{"compound": "SrCsBr₃", "space_group": "Pnma, No. 62", "method": "an estimate of Ce³⁺'s light (r²SCAN+U ΔSCF and a learned potential's force constants, scaled to measurement)", "estimated energy of Ce³⁺'s 5d-4f emission [eV]": 3.47}